{"compound": "cubic Sr2GePtO6", "space_group": "Fm-3m", "method": "WC", "theoretical energy band gap [eV]": 0.00}
{"compound": "tetragonal perovskite SrSnO3", "system": "ε_biax = +1.5% in the (001) plane", "method": "PBEsol", "energy relative to the unstrained structure [meV atom⁻¹]": 4.599, "mean in-plane stress (negative in compression) [GPa]": 3.892}
{"compound": "tetragonal CTe2", "space_group": "P4_2/mnm", "system": "at 0.5 GPa", "method": "B3PW91", "theoretical minimum direct band gap [eV]": 2.673}
{"compound": "monoclinic ZrGe2SSe5", "space_group": "Cm", "method": "HSE06+D3", "theoretical minimum direct band gap [eV]": 1.008}
{"compound": "monoclinic NbRu3O8", "space_group": "C2/m", "system": "ε_biax = -1% in the (001) plane", "method": "r2SCAN", "density of states N(E) averaged over approximately EF ± 0.4 eV [states/eV per atom]": 0.670, "energy relative to the unstrained structure [meV atom⁻¹]": 1.785, "mean in-plane stress (negative in compression) [GPa]": -2.339}
{"compound": "tetragonal CaTiMnP2", "space_group": "I-4m2", "method": "PET-OMat-S (machine-learned potential)", "remark": "doubtful: it relaxed to a cell whose proportions differ from the given one's by over 8%", "lowest zone-center optical phonon frequency (negative if imaginary) [cm⁻¹]": 139.5}
{"compound": "tetragonal Co5Cu2Ag7", "space_group": "P4/mmm", "method": "MACE-MPA-0 (machine-learned potential)", "E_form [eV/atom]": 0.38}
{"compound": "tetragonal ZnBr2", "space_group": "I-42d", "method": "DD-r2SCANH", "theoretical energy band gap [eV]": 5.87}
{"compound": "NbMnSe5", "space_group": "P21/m", "method": "PBEsol+DMFT", "remark": "not the ground state", "theoretical energy band gap [eV]": 0.00}
{"compound": "trigonal LiYbMn2P2", "space_group": "P-3m1", "method": "PBEsol", "remark": "not the ground state; doubtful", "E_form [eV/atom]": -0.75}
{"compound": "trigonal ZnBAsO5", "space_group": "P3_121", "method": "MACE-MPA-0 (machine-learned potential)", "lowest zone-center optical phonon frequency (negative if imaginary) [cm⁻¹]": -80.09}
{"compound": "orthorhombic GaY2N3", "space_group": "Amm2", "method": "r2SCAN", "theoretical minimum direct band gap [eV]": 0.562}
{"compound": "Ti3Co2Cu", "space_group": "P-3m1", "method": "LDA", "density of states N(E) averaged over approximately EF ± 0.2 eV [states/eV per atom]": 1.289, "maximum local spin moment [Bohr magnetons]": 0.003}
{"compound": "rhombohedral ZnGeO3", "space_group": "R32", "system": "keeping the NiGeO3 lattice", "method": "PBEsol", "isotropic shear modulus μ (Hill approximation) [GPa]": 80.90, "Young's modulus E in the Hill approximation [GPa]": 217.8, "elastic tensor component C11 [GPa]": 366.4, "elastic tensor component C12 [GPa]": 218.1, "elastic tensor component C13 [GPa]": 148.1}
{"compound": "monoclinic Pb2STe", "space_group": "C2/m", "method": "HSE06", "average volume per atom [Å³ per atom]": 30.3}
{"compound": "rhombohedral YRhH6", "space_group": "R-3m", "method": "LDA", "theoretical energy band gap [eV]": 0.84}
{"compound": "trigonal RuIr", "space_group": "P-3m1", "system": "(0001) plane strained biaxially by -3%, remaining dimensions unchanged", "method": "WC", "theoretical energy band gap [eV]": 0.00}
{"compound": "tetragonal CI4", "space_group": "I-42m", "method": "rVV10", "electron effective mass m* [mₑ]": 0.63}
{"compound": "tetragonal Ag2SrSnSe4", "space_group": "I-42m", "method": "rMS-RPBEl", "average volume per atom [Å³ per atom]": 28.0}
{"compound": "monoclinic Ti3V2N4", "space_group": "C2/m", "system": "at 4 GPa", "method": "BLYP", "average volume per atom [Å³ per atom]": 10.4}
{"compound": "monoclinic C22H18B2", "space_group": "P2_1/c", "system": "at 4 GPa", "method": "r2SCAN+D3(BJ)", "directionally averaged hole effective mass (harmonic mean) [mₑ]": 2.242}
{"compound": "CaAu2Sn7", "space_group": "I4/mmm", "system": "+2.25% uniaxial strain along [001]", "method": "r2SCAN", "length of lattice vector a [angstrom]": 4.665, "lattice parameter c [angstrom]": 24.28, "crystallographic density Dx [g/cm3]": 7.953, "average nearest-neighbor distance [angstrom]": 2.999, "shortest Sn nearest-neighbour distance [angstrom]": 2.902, "maximum first-shell Sn–neighbour separation r_max [angstrom]": 3.451}
{"compound": "tetragonal Ti8Co7Ir", "space_group": "I4/mmm", "system": "at 12 GPa", "method": "PBEsol+DMFT", "maximum long-time d-shell magnetic moment in the paramagnetic phase [Bohr magnetons]": 0.613, "largest equal-time local magnetic moment of any d shell [Bohr magnetons]": 1.617, "quasiparticle mass enhancement": 1.627}
{"compound": "α-MgCl2", "space_group": "R-3m", "observed": "band gap 7.5 eV (estimated from Cl K X-ray emission and absorption spectra)", "method": "HSE06", "theoretical energy band gap [eV]": 6.91}
{"compound": "cubic RuPtP", "space_group": "F-43m", "method": "r2SCAN", "E_form [eV/atom]": -0.53}
{"compound": "monoclinic HNiOCl", "space_group": "Cm", "system": "moments aligned ↑↑↓", "method": "PBEsol", "remark": "doubtful", "theoretical energy band gap [eV]": 0.89}
{"compound": "tetragonal La2Ni2SnSiAs2", "space_group": "P4mm", "system": "ε_biax = +1% in the (001) plane", "method": "r2SCAN", "length of lattice vector a [angstrom]": 4.250, "lattice parameter c [angstrom]": 9.710, "crystallographic density Dx [g/cm3]": 6.550, "average nearest-neighbor distance [angstrom]": 2.582, "shortest Sn nearest-neighbour distance [angstrom]": 2.506, "maximum first-shell Sn–neighbour separation r_max [angstrom]": 2.627}
{"compound": "rhombohedral CsRb2Ag3As2", "space_group": "R-3m", "system": "ε_biax = -3% in the (0001) plane", "method": "TASK", "theoretical energy band gap [eV]": 2.03}
{"compound": "orthorhombic PtGe2", "space_group": "Pnnm", "method": "TPSS", "density of states N(E) averaged over approximately EF ± 0.2 eV [states/eV per atom]": 0.358}
{"compound": "rhombohedral BiVCl6", "space_group": "R-3", "system": "-1% uniaxial strain parallel to [0001]", "method": "r2SCAN", "average transverse strain [%]": 0.382}
{"compound": "LiTaS3", "space_group": "Pnma", "system": "+3% biaxial strain in the (010) plane", "method": "HSE06", "theoretical energy band gap [eV]": 1.71}
{"compound": "tetragonal HfTi4MoSi4", "space_group": "P4/m", "method": "r2SCAN", "length of lattice vector a [angstrom]": 6.707, "lattice parameter c [angstrom]": 3.412, "crystallographic density Dx [g/cm3]": 6.255, "average nearest-neighbor distance [angstrom]": 2.507}